| Crystal | Symmetry | Case | Functional | Remark | Result | experimental value |
|---|---|---|---|---|---|---|
| orthorhombic Al2W | Cmcm, orthorhombic | 1.5 GPa | MN12-L | - | N(E) within ~0.2 eV of E_F 0.239 states/eV per atom | - |
| monoclinic SnZr2S6 | C2/m, monoclinic | same cell size and shape as Zr2TiS6 | LDA | doubtful: the gap is so narrow that the bands may be crossed or inverted | theoretical band gap E_g 0.02 eV | - |
| C | Fd-3m | +1.12% shear strain between [001] and [110] | GGA-PBEsol | - | lowest optical phonon frequency at Γ (imaginary shown as negative) 1292 cm^-1; mean clamped-ion dielectric constant 5.875; directionally averaged long-wavelength refractive index 2.424 | unstrained C (diamond, Fd-3m): electronic permittivity 5.66 (square of refractive index), refractive index 2.41 (average index) |
| orthorhombic AlYO3 | Imma, orthorhombic | - | HSE | - | average volume per atom 10.1 Å3/atom | AlYO3 (P63/mmc): volume 12.34 Å³/atom (diffraction) |
| cubic IrRbNaKH6 | F-43m, cubic | - | r²SCAN | - | lowest optical phonon frequency at Γ (imaginary shown as negative) -299.0 cm^-1; mean clamped-ion dielectric constant 3.241; directionally averaged long-wavelength refractive index 1.800; optical anisotropy Δn (n_e − n_o) 0.000 | - |
| L10 NiMn | - | - | rMS-RPBEl | - | magnetization M 0.01 μB per atom | - |
| tetragonal Ir3V2 | I4/mmm, tetragonal | - | HISS | - | average volume per atom 13.8 Å3/atom | - |
| trigonal WZrS3Te | P3m1, trigonal | - | rVV10 | - | bulk modulus B_0 40 GPa | - |
| tetragonal K2TeO4 | I4/mmm, tetragonal | - | HSE | without LO-TO splitting | ω_max(Γ) 745 cm^-1 | - |
| rhombohedral Cu2MgBa | R-3m, rhombohedral | - | HSE | without LO-TO splitting | ω_max(Γ) 256 cm^-1 | - |
| cubic GaMgLi2 | Fm-3m, cubic | - | r²SCAN | - | average volume per atom 16.4 Å3/atom | - |
| monoclinic TaNaCs2Te2Se2 | C2, monoclinic | - | TM | - | hole conductivity effective mass (directional harmonic mean) 0.923 mₑ; mixing energy relative to Cs2NaTaSe4 and Cs2NaTaTe4 in the I-42m structure 1.863 meV atom⁻¹ | - |
| rhombohedral Ge5SiC2 | R3m, rhombohedral | - | LDA | - | average volume per atom 16.0 Å3/atom | - |
| orthorhombic Al2In2NP3 | Pmm2, orthorhombic | -3% [010] uniaxial strain | PET-OMAD-S (machine-learned potential) | - | lowest optical phonon frequency at Γ (imaginary shown as negative) 61.30 cm^-1 | - |
| rhombohedral CoKS2 | R3m, rhombohedral | - | r²SCAN | - | electron effective mass m* 0.56 mₑ | - |
| hexagonal MoS2 | P-6m2, hexagonal | - | r2SCAN+rVV10 | - | calculated density 4.482 g/cc; ⟨d_NN⟩ 2.403 Å; cell length a 3.171 Å; c 6.810 Å; average distance from the S site to its 3 nearest neighbors 2.403 Å | MoS2 (hexagonal, molybdenite, P63/mmc): density 5.06 g/cm³ (288 K) |